| compound | space group | system | theory | result | experimental value |
|---|---|---|---|---|---|
| AlB2 | P6/mmm | - | AM05 | electronic DOS in a window of about ±0.4 eV centered on the Fermi energy 0.124 states/eV per atom | - |
| MoWB4 | R3m | 1 + 1 superlattice | MVS | electronic DOS in a window of about ±0.4 eV centered on the Fermi energy 0.278 states/eV per atom | - |
| ordered Hf0.5Ti0.5Ir | #51 | 2 + 2 superlattice | DFT (PBEsol) | electronic DOS in a window of about ±0.4 eV centered on the Fermi energy 0.811 states/eV per atom | - |
| MnCoGe | P63/mmc | - | PBEsol+SOC | electronic DOS in a window of about ±0.4 eV centered on the Fermi energy 0.793 states/eV per atom; maximum local spin moment 2.493 Bohr magnetons; magnitude of the largest atomic orbital magnetic moment 0.021 Bohr magnetons | ordered moment = 2.4 μB (hexagonal Ni2In-type, for Mn, NMR) |
| intermetallic Hf8VMo | #10 | 1 + 1 superlattice | hybrid DFT (HSE06) | electronic DOS in a window of about ±0.4 eV centered on the Fermi energy 0.652 states/eV per atom; spin polarization P close to the Fermi level -4.04 %; maximum local spin moment 2.357 Bohr magnetons | - |
| CdTiAl2 | P4/mmm | - | DFT (r2SCAN) | electronic DOS in a window of about ±0.4 eV centered on the Fermi energy 0.354 states/eV per atom; isotropic shear modulus μ (Hill approximation) 70.92 GPa; isotropic Young's modulus in the Voigt–Reuss–Hill (VRH) scheme 174.0 GPa; stiffness matrix element C11 197.1 GPa; stiffness matrix element C12 68.43 GPa; stiffness matrix element C13 58.19 GPa | - |
| magnesium chromium molybdenum nitride Mg2CrMoN4 | #187 | 1 + 1 superlattice | DFT (LDA) | electronic DOS in a window of about ±0.4 eV centered on the Fermi energy 0.095 states/eV per atom | - |
| MgZnPb2Bi4 | P4/mmm | 2 + 2 superlattice | DFT (PBEsol) | electronic DOS in a window of about ±0.4 eV centered on the Fermi energy 0.521 states/eV per atom | - |
| 1T-ZrTe2 | P-3m1 | - | r2SCAN+D3(BJ)+SOC | electronic DOS in a window of about ±0.4 eV centered on the Fermi energy 0.285 states/eV per atom | - |
| ordered ZrSi0.5Ge1.5 | #38 | - | DFT (PBEsol) | electronic DOS in a window of about ±0.4 eV centered on the Fermi energy 0.786 states/eV per atom | - |
| intermetallic Ni2Cu | #164 | - | OFR2 | electronic DOS in a window of about ±0.4 eV centered on the Fermi energy 1.166 states/eV per atom; spin polarization P close to the Fermi level -52.52 %; maximum local spin moment 0.495 Bohr magnetons | - |
| MgFePt2 | Pmmm | - | OFR2 | electronic DOS in a window of about ±0.4 eV centered on the Fermi energy 0.518 states/eV per atom; spin polarization P close to the Fermi level -50.43 %; maximum local spin moment 3.158 Bohr magnetons | - |
| Fe2Pt2NiAuCu2 | P-4m2 | 2 + 2 superlattice | DFT (LDA) | electronic DOS in a window of about ±0.4 eV centered on the Fermi energy 0.702 states/eV per atom; spin polarization P close to the Fermi level -59.43 %; maximum local spin moment 3.056 Bohr magnetons | - |
| intermetallic TaNi3Al2 | #123 | - | r2SCAN-L | electronic DOS in a window of about ±0.4 eV centered on the Fermi energy 0.666 states/eV per atom | - |
| Y4Ru2Zn2BC | #123 | 1 + 1 superlattice | r2SCAN-L | electronic DOS in a window of about ±0.4 eV centered on the Fermi energy 0.476 states/eV per atom | - |
| intermetallic Co3Cu | #44 | - | DFT (r2SCAN) | electronic DOS in a window of about ±0.4 eV centered on the Fermi energy 0.791 states/eV per atom; spin polarization P close to the Fermi level -65.67 %; maximum local spin moment 1.863 Bohr magnetons | - |
| intermetallic Sc3Ru2Co | #65 | - | DFT (r2SCAN) | electronic DOS in a window of about ±0.4 eV centered on the Fermi energy 0.710 states/eV per atom | - |
| Nb6CoRh | Pm-3 | 1 + 1 superlattice | DFT (r2SCAN) | electronic DOS in a window of about ±0.4 eV centered on the Fermi energy 0.875 states/eV per atom | - |
| intermetallic MoCoRhGa | #129 | 1 + 1 superlattice | DFT (r2SCAN) | electronic DOS in a window of about ±0.4 eV centered on the Fermi energy 0.525 states/eV per atom; spin polarization P close to the Fermi level 25.36 %; maximum local spin moment 1.069 Bohr magnetons | - |
| intermetallic BaCa2Zn2In2 | #166 | - | rev-vdW-DF2 | electronic DOS in a window of about ±0.4 eV centered on the Fermi energy 0.527 states/eV per atom | - |
| intermetallic MnNi2Pd2Cu3 | #99 | 1 + 1 superlattice | DFT (PBEsol) | electronic DOS in a window of about ±0.4 eV centered on the Fermi energy 0.967 states/eV per atom; spin polarization P close to the Fermi level 7.01 %; maximum local spin moment 3.313 Bohr magnetons; E_MAE (easy axis > 0) 0.004 meV per atom; K_MCA (> 0 for an easy axis) 0.049 MJ/m³; orbital magnetic moment of the most magnetic element 0.014 Bohr magnetons | - |
| B1 CdTe | - | - | PBEsol+SOC | electronic DOS in a window of about ±0.4 eV centered on the Fermi energy 0.445 states/eV per atom | - |
| CdHgS2 | P4/nmm | 4 + 4 superlattice | DFT (PBEsol) | electronic DOS in a window of about ±0.4 eV centered on the Fermi energy 0.323 states/eV per atom | - |
| intermetallic TiNi4 | #166 | - | DFT (PBEsol) | electronic DOS in a window of about ±0.4 eV centered on the Fermi energy 1.413 states/eV per atom; spin polarization P close to the Fermi level -32.65 %; maximum local spin moment 0.560 Bohr magnetons | - |